{"formula": "FeMn4W", "sg": "Cmmm, no. 65", "xc": "r2SCAN", "bulk elastic modulus [GPa]": 120}
{"formula": "HfSc2N", "sg": "R-3m, no. 166", "xc": "r2SCAN", "remark": "the magnetic order is undecided", "net magnetic moment μ [μB per atom]": 0.12}
{"formula": "hexagonal Ge2Sb2Te5", "sg": "P-3m1", "xc": "r2SCAN with spin-orbit coupling", "E_g (r2SCAN+SOC) [eV]": 0.10}
{"formula": "TaPd2Ge3", "sg": "Cmcm", "xc": "r2SCAN", "calculated band gap E_g [eV]": 0.00}
{"formula": "HfGaN", "sg": "Pma2, no. 28", "case": "NM calculation", "xc": "r2SCAN", "ΔE_f [eV per atom]": -1.22}
{"formula": "Cl2OF6", "sg": "P212121, no. 19", "xc": "r2SCAN+rVV10", "mean atomic volume [Å^3/atom]": 14.4}
{"formula": "HfNiYN3", "sg": "C2/m, no. 12", "xc": "r2SCAN", "ΔE_f [eV per atom]": -1.36}
{"formula": "CrVO4-type AlPO4", "xc": "r2SCAN", "mean atomic volume [Å^3/atom]": 10.4, "experiment": "AlPO4 (P3121): volume = 12.89 Å³/atom (diffraction)"}
{"formula": "MoNiCa2O6", "sg": "R3, no. 146", "xc": "r2SCAN+U", "mean atomic volume [Å^3/atom]": 12.4}
{"formula": "wurtzite MgO", "sg": "P63mc", "xc": "r2SCAN+rVV10", "calculated band gap E_g [eV]": 4.17, "experiment": "MgO (rocksalt, Fm-3m): band gap = 7.5 eV (direct)"}
{"formula": "IrV2O6", "sg": "P-31m", "xc": "r2SCAN+U", "mean atomic volume [Å^3/atom]": 9.8}
{"formula": "CaFeMoO4", "sg": "Pmc21", "xc": "r2SCAN+U", "mean atomic volume [Å^3/atom]": 11.3}